{"formula": "ordered Ge₀.₅Si₀.₅O₂", "sg": "Cmmm", "case": "-0.5% isotropic strain within the (100) plane", "xc": "GLLB-SC", "theoretical Eg^dir [eV]": 5.088}
{"formula": "cubic gallium monoarsenide", "case": "-1% isotropic strain within the (110) plane", "xc": "GW (G0W0@PBE)", "theoretical Eg^dir [eV]": 1.422, "lab value": "unstrained GaAs (zincblende, F-43m): band gap 1.42 eV (300 K, spectroscopic ellipsometry)"}
{"formula": "ordered In₀.₇₅Ga₀.₂₅Se", "sg": "P3m1", "xc": "PBE0@PBE", "theoretical Eg^dir [eV]": 1.626}
{"formula": "ordered SnS₁.₅Se₀.₅", "sg": "P3m1", "case": "-1.2% isotropic strain within the (0001) plane", "xc": "HSE06@PBE", "theoretical Eg^dir [eV]": 1.740}
{"formula": "CTi₂O₆", "sg": "C2", "xc": "PBEsol", "theoretical Eg^dir [eV]": 3.285}
{"formula": "GaTeCl", "case": "two-dimensional structure", "xc": "PW91", "theoretical Eg^dir [eV]": 2.444}
{"formula": "stannic sulfide (SnS₂)", "sg": "Fd3̄m", "case": "+2.25% isotropic strain within the (001) plane", "xc": "PBE", "theoretical Eg^dir [eV]": 1.116, "lab value": "unstrained SnS2 (CdI2 type, P-3m1): smallest direct gap 2.88 eV (single crystal, forbidden direct transitions, optical absorption)"}
{"formula": "boron nitride (BN)", "sg": "P6̄m2", "xc": "GW (G0W0@PBE)", "theoretical Eg^dir [eV]": 6.110, "lab value": "BN (hexagonal (h-BN), P63/mmc): smallest direct gap 6.4 eV (film, 300 K, photocurrent spectroscopy)"}